First-principles data

| Formula | Symmetry | Method | Atomic volume [Å³ per atom] | expt. |
|---|---|---|---|---|
| Bi$_{2}$VLu | I4mm | r2SCAN+rVV10 | 26 | - |
| PtMgSr$_{3}$O$_{6}$ | R-3c | r2SCAN | 14 | volume = 13.56 Å³/atom (293 K, diffraction) |
| Zn$_{2}$GeO$_{3}$ | P2$_{1}$/c | r2SCAN | 14 | - |
| ZrWSe4 | Pmmn | r2SCAN+rVV10 | 23 | - |